First-principles data

crystal & symmetry & system & theory & remark & net moment [μB/atom] & observed \\
\hline
trigonal MoBaAsO6 & P312 & - & PBEsol+U+SOC & - & 0.1 & - \\
tetragonal Au8MnTiSc2 & I4/mmm & - & v2-sregTM & - & 0.4 & - \\
hexagonal Ni3Fe3Sb2As & P-6 & - & r2SCAN & not the ground state & 0.9 & - \\
Heusler Co2TiSi & - & - & BLYP & - & 0.5 & saturation moment per atom = 0.4725 μB (polycrystal, 2 K, SQUID-VSM saturation magnetization) \\
MnFe2In3 & Cmmm & - & r2SCAN+rVV10 & - & 0.0 & - \\
orthorhombic AgTi & Pmma & +2.4% (010) biaxial strain & PBEsol & - & 0.0 & - \\
cubic ZrMnF6 & - & -0.5% (001) biaxial strain & r2SCAN+rVV10 & - & 0.6 & - \\
cubic ZnMn3C & Pm-3m & +1.2% (110) biaxial strain & HSE06 & - & 2.2 & unstrained ZnMn3C (perovskite, Pm-3m): saturation moment per atom = 0.6 μB \\
cubic Al2PtNi & Fm-3m & at the lattice parameters of NiCuAl2 & LDA & - & 0.0 & - \\
VGe2 & P6222 & on the lattice of TiGe2 & PBEsol+SOC & doubtful & 0.1 & - \\
orthorhombic SnCuO3 & Pmma & - & LDA & - & 0.2 & - \\
orthorhombic ordered GdNiSi2.5Ge0.5 & Amm2 & - & HSE03 & - & 1.4 & - \\
rhombohedral Mn3Mo2Si & R-3m & - & PBEsol & - & 0.6 & - \\
tetragonal Al2Co3Ti & P4/mmm & - & r2SCAN & - & 0.2 & - \\
trigonal CrTi5Se6 & P-31m & - & PBEsol & - & 0.1 & - \\
Fr2MoCuI6 & Fm-3m & - & PBEsol+U & not the ground state & 0.3 & - \\
cubic Ni8N & Fm-3m & - & HSE06 & - & 0.6 & - \\
orthorhombic MnLaSi2 & Cmcm & - & HSE12s & - & 1.0 & net moment = 0.45 μB/atom (extrapolated to infinite field, at 4.2 K, by magnetic measurements, on a polycrystal) \\
orthorhombic Au3Ag5V2 & Amm2 & - & HSE06 & - & 0.6 & - \\
1T-MnSe2 & - & +2.25% (0001) biaxial strain & rVV10 & - & 1.0 & MnSe2 (P-3m1): saturation moment per atom = 1.3 μB (monolayer, film, approximate, MBE-grown on GaSe-seeded GaAs) \\
Ti5CN4 & P-6m2 & - & LDA & - & 0.0 & - \\
VAu5 & P2/m & +1.5% biaxial strain in the (001) plane, other dimensions held & PBEsol & - & 0.0 & - \\
tetragonal Co2ZrAs2 & I4/mmm & - & BLYP & - & 0.3 & - \\
hexagonal BiNiLa & P63/mmc & at the lattice parameters of LaNiSb & WC & - & 0.0 & - \\